DFT results

Y4RuCo (space group I422) by WC => N(E) within ~0.4 eV of E_F 1.066 states/eV per atom
Fe2InNb (space group Fm-3m), (110) in-plane biaxial strain of -1% by hybrid DFT (HSE06) => calculated electronic band gap 1.29 eV
AlLaMgY (space group F-43m) by MS1 => average volume per atom 26.8 Å^3/atom
Y2Au2Te (space group Amm2) by hybrid DFT (HSE06) => calculated electronic band gap 0.00 eV
MoPt2-type Pt2W by PBEsol+SOC => N(E) within ~0.2 eV of E_F 0.559 states/eV per atom
Co3Ru3TaW (space group P4mm) by DFT (r2SCAN) => ρ_ab (phonon-limited, 300 K) 13.65 uOhm cm, phonon-induced electrical resistivity in the c direction at room temperature 22.32 uOhm cm, electron-phonon coupling constant λ 0.295, electron mean free path λ (300 K) 7.444 nm
ordered In0.5Al0.5As0.25P0.75 (space group P3m1) by DFT (r2SCAN) => average volume per atom 23.6 Å^3/atom
hcp Ir by DFT (r2SCAN) => N(E) within ~0.2 eV of E_F 1.156 states/eV per atom, G_H 153.6 GPa, VRH-averaged elastic modulus E 405.6 GPa, c11 643.4 GPa, c12 220.5 GPa, c13 253.0 GPa; vs experiment: Ir (Fm-3m): shear modulus 214 GPa; Ir (fcc, Fm-3m): Young's modulus 517 GPa (293 K, static)
zinc-blende Si0.5Ge0.5 (space group F-43m) by DFT (r2SCAN) => Poisson's ratio (Voigt–Reuss–Hill average) 0.198, theoretical Vickers hardness (H_v, empirical model) 9.710 GPa, polycrystalline longitudinal sound velocity 6.591 km/s, transverse elastic wave velocity in the polycrystal 4.047 km/s, Debye temperature from elastic constants 479.7 K
MoRuTi (space group P4/nmm) by DFT-PBEsol => average volume per atom 14.6 Å^3/atom
ordered Sc0.4Ga0.2Al0.4N (space group R3m) by PET-OMAD-S (machine-learned potential) => G_H 148.0 GPa, VRH-averaged elastic modulus E 363.4 GPa, c11 452.9 GPa, c12 121.0 GPa, c13 88.12 GPa, c33 502.0 GPa
MnPt (space group P4/mmm), (110) in-plane biaxial strain of +0.75% by TM => calculated electronic band gap 0.00 eV; vs experiment: unstrained MnPt (P4/mmm): band gap 0 eV (metallic, no gap)
Mg3Hg5S6Se2 (space group P3m1) by DFT (r2SCAN) => lowest zone-centre optic mode frequency (negative when imaginary) 13.75 cm^-1
AlPd2Y3 (space group P4/mmm) by DFT (r2SCAN) => average volume per atom 22.2 Å^3/atom
Sc3N2 (space group P-3m1), +1.5% biaxial strain in the (0001) plane by hybrid DFT (HSE06) (remark: without LO-TO splitting) => top zone-centre optical mode 536 cm^-1
CdZn3Se2STe (space group Cm) by DFT (r2SCAN) => ΔE_f -0.75 eV atom⁻¹